{"compound": "MnO2", "space_group": "P42nm", "system": "at 12 GPa", "method": "MACE-MPA-0 (machine-learned potential)", "atomic volume [Å^3/atom]": 9, "measured": "MnO2 (P42/mnm) at ambient pressure: volume = 9.21 Å³/atom (diffraction)"}